With DFT (PBE), we obtain for Al2S3 [R-3c, rhombohedral] (+3% (0001) biaxial strain) a (0001) out-of-plane strain of -1.685 %. With DFT-LDA, we obtain for In3GaAs3Bi [Amm2] a lowest optical-branch frequency at the BZ center (negative for an imaginary mode) of 21.50 cm^-1. Calculations on Zr5Bi3As [P63/mcm, hexagonal] with WC yield a density of states N(E) averaged over approximately E_F ± 0.4 eV of 0.621 states/eV per atom. Calculations on dhcp Al [P63/mmc, hexagonal] with r2SCAN meta-GGA (remark: doubtful) yield a Fermi-surface average of v_F of 13.51 10⁵ m/s. Calculations on RbScCuN2 [P-4m2, tetragonal] with DFT (PBEsol) yield a density of states N(E) averaged over approximately E_F ± 0.2 eV of 0.609 states/eV per atom, a near-E_F spin polarization of 16.59 % and a maximum site-projected spin moment of 0.160 μ_B. Calculations on InGa2P2As [Cm, monoclinic] with r2SCAN meta-GGA yield a cell parameter a of 13.27 Å, a cell length b of 4.001 Å, a c-axis lattice parameter of 5.687 Å, a ρ of 4.755 g/cm³, a mean nearest-neighbour distance of 2.405 Å and an angle between the a and c axes of the conventional cell of 115.2 °. With r2SCAN meta-GGA, we obtain for In5GaSb6 [C2/m, monoclinic] a volume of 27.5 Å³ per atom. Calculations on PtNiAl2 [Pmn21] (-1% biaxial strain in the (100) plane) with DFT (PBE) yield a volume of 13.9 Å³ per atom. With r2SCAN meta-GGA, we obtain for InScAl2N4 [P3m1] (at 9 GPa) (remark: without LO-TO splitting) a maximum zone-center phonon frequency (no LO-TO splitting) of 817 cm^-1. With SevenNet-0 (machine-learned potential), we obtain for CsAuC2N2 [R-3, rhombohedral] a formation energy from the elements of -0.18 eV per atom. Calculations on Mg4HfN4 [P-43m, cubic] with PET-OMAD-S (machine-learned potential) yield a volume of 13.0 Å³ per atom. Calculations on AlB2P3 [Cmcm, orthorhombic] with rev-vdW-DF2 yield a cell parameter a of 3.384 Å, a cell length b of 18.33 Å, a c-axis lattice parameter of 6.919 Å, a ρ of 2.191 g/cm³ and a mean nearest-neighbour distance of 1.919 Å. With DFT (PBEsol), we obtain for SnSi2Ge3 [Imm2, orthorhombic] a K_0 of 71 GPa. Calculations on β-GaCo with DFT (PBE) yield a ρ of 8.928 g/cm³, a mean nearest-neighbour distance of 2.496 Å, a cell parameter a of 2.882 Å and an average of the 8 shortest interatomic distances from the Ga site of 2.496 Å. Experiment gives it a = 2.87 Å (CsCl (B2) type). With rSCAN, we obtain for WVO4 [Pmn21, orthorhombic] (biaxially strained by +3% in the (010) plane, cell otherwise fixed) a density of states N(E) averaged over approximately E_F ± 0.4 eV of 0.352 states/eV per atom, a near-E_F spin polarization of 52.57 % and a maximum site-projected spin moment of 1.794 μ_B. Calculations on ordered Mg0.5Zn0.5SnO2 [P4/nmm, tetragonal] (pressurized to 2 GPa) with PBE+D3(BJ) yield a cell parameter a of 3.853 Å, a c-axis lattice parameter of 15.10 Å, a ρ of 5.793 g/cm³, a mean nearest-neighbour distance of 2.061 Å, a smallest first-neighbour distance of oxygen of 1.991 Å and a longest O bond length in the first coordination shell of 2.244 Å. Calculations on ordered Hf0.5Ti0.5VSi2 [R3m, rhombohedral] with rSCAN yield a calculated band gap of 0.00 eV. With DFT (PBE), we obtain for NiCu [Pmmn, orthorhombic] (-0.75% (001) biaxial strain) a density of states N(E) averaged over approximately E_F ± 0.2 eV of 0.972 states/eV per atom, a Fermi-surface average of v_F of 2.307 10⁵ m/s, a near-E_F spin polarization of -47.13 % and a maximum site-projected spin moment of 0.308 μ_B. With PET-MAD-S 1.6 (machine-learned potential), we obtain for Na6ZnGa2 [R-3m] a VRH shear modulus G of 8.69 GPa, a modulus of elasticity (Hill average) of 22.87 GPa, a Poisson's ratio (Hill) of 0.316, a longitudinal sound speed in the polycrystalline material of 3.658 km/s, a polycrystalline transverse sound velocity of 1.896 km/s and an elastic Debye temperature θ_D of 212.8 K. Calculations on RbLaZr2O6 [Amm2, orthorhombic] (+2.4% (001) biaxial strain) with DFT (PBE) yield a longest Zr bond length in the first coordination shell of 2.176 Å and a (001) out-of-plane strain of -1.632 %. Calculations on wurtzite ZnS [P63mc, hexagonal] with DFT (PBE) yield a reciprocal of the direction-averaged inverse hole effective mass of 0.441 m_0. As measured, ZnS (P63mc) has a hole mass of 0.49 m_e (in the basal plane, top). Calculations on SiGe [Pmma] with GFN1-xTB (tight binding) yield an E − E(I212121 ordering) of 1.116 meV atom⁻¹. Calculations on Hf2Sn2SeS7 [P1] with DFT (PBEsol) yield a longest S bond length in the first coordination shell of 2.843 Å. With DFT-LDA, we obtain for SrSnO3 [Pm-3m] (on the lattice of BaSnO3) a Poisson's ratio (Hill) of 0.231, a longitudinal sound speed in the polycrystalline material of 6.369 km/s, a polycrystalline transverse sound velocity of 3.769 km/s and an elastic Debye temperature θ_D of 521.0 K. Calculations on GeSc2Se2Te2 [I-4m2, tetragonal] (-2.4% (001) biaxial strain) with WC yield an energy relative to the unstrained structure of 16.34 meV atom⁻¹ and a mean in-plane normal stress in the tension-positive convention of -4.419 GPa. Calculations on ordered Sr0.5Ca0.5SnO3 [Fm-3m, cubic] with DFT (PBE) yield an effective mass of electrons of 0.19 m_0. Calculations on Sc5InN6 [P2/m] (+2% uniaxial strain along [010]) with DFT (PBE) (remark: without LO-TO splitting) yield a maximum zone-center phonon frequency (no LO-TO splitting) of 615 cm^-1. With DFT (PBE), we obtain for a sheet of SnI2 a mean nearest-neighbour distance of 3.221 Å, a vertical height h between the lowest and highest atoms of 3.692 Å, a cell parameter a of 4.573 Å and an average of the 6 shortest interatomic distances from the Sn site of 3.221 Å. With DFT (PBEsol), we obtain for PtPdSi2 [Pmn21, orthorhombic] (sheared by +2.25% between the [001] and [100] axes) a density of states N(E) averaged over approximately E_F ± 0.2 eV of 0.233 states/eV per atom, an energy relative to the unstrained structure of 2.124 meV atom⁻¹ and a shear stress of 2.045 GPa. Calculations on InGa5N6 [Cm] (+2% uniaxial strain along [001]) with r2SCAN meta-GGA yield a longest N bond length in the first coordination shell of 2.161 Å and a strain averaged over the two transverse directions of -0.397 %. With DFT (PBE), we obtain for Co3Ir2Si10 [R-3m, rhombohedral] (-1.6% (010) biaxial strain) a density of states N(E) averaged over approximately E_F ± 0.4 eV of 0.331 states/eV per atom. Calculations on Ta2MoTiSi4 [Pmm2, orthorhombic] with PET-OMAD-S (machine-learned potential) yield a volume of 15.0 Å³ per atom.